Within hybrid DFT (HSE06), BaLu₂PdO₅ [Pnma] is found to have a calculated minimum direct band gap of 3.40 eV.

Experimentally, ZnGaGeN3 (alloy, P63mc) has a band gap of 3.03 eV (diffuse reflectance). Within hybrid DFT (HSE06), ZnGaGeN3 [P21] is found to have a calculated minimum direct band gap of 2.92 eV and a bandgap calculated with spin–orbit coupling (SOC) of 2.92 eV.

GdNb₃O₆ [P6₃22] was studied in hybrid DFT (HSE06), where its calculated minimum direct band gap equals 2.15 eV and its bandgap calculated with spin–orbit coupling (SOC) equals 2.05 eV.

Tl₂PdAs₄Se₈ [Cm] was studied in hybrid DFT (HSE06), where its calculated minimum direct band gap equals 1.70 eV and its bandgap calculated with spin–orbit coupling (SOC) equals 1.49 eV.

Ba₃Zr₂O₇ [I4/mmm] was studied in hybrid DFT (HSE06), where its calculated minimum direct band gap equals 4.85 eV and its bandgap calculated with spin–orbit coupling (SOC) equals 4.68 eV.

Within hybrid DFT (HSE06), CdSbP [P41] is found to have a calculated minimum direct band gap of 0.79 eV, a theoretical density of 5.01 g/cc and a formation energy ΔE_cp relative to the most competing phases of 86 meV/atom.

In the lab, CuScO2 (R-3m) shows an optical gap of 3.88 eV (3-layer polytype, powder, UV-vis absorption spectra). Within hybrid DFT (HSE06), delafossite CuScO2 [R-3m] is found to have a calculated minimum direct band gap of 3.64 eV.

Within hybrid DFT (HSE06), ZnIn₂SnP₄ [P4̄2m] is found to have a calculated minimum direct band gap of 1.32 eV.

Be2PoTe [P3m1] was studied in hybrid DFT (HSE06), where its calculated minimum direct band gap equals 2.77 eV.

Within hybrid DFT (HSE06), CuSc2AsS2 [R3m] is found to have a calculated minimum direct band gap of 1.78 eV.

Within r²SCANh, Bi₂Ti₃O₉ [P2₁] is found to have a calculated minimum direct band gap of 3.30 eV, a bandgap calculated with spin–orbit coupling (SOC) of 3.23 eV, a theoretical density of 6.86 g/cc and a formation energy ΔE_cp relative to the most competing phases of 42 meV/atom.

Within hybrid DFT (HSE06), ThRuP₈ [P3̄1c] is found to have a calculated minimum direct band gap of 0.95 eV.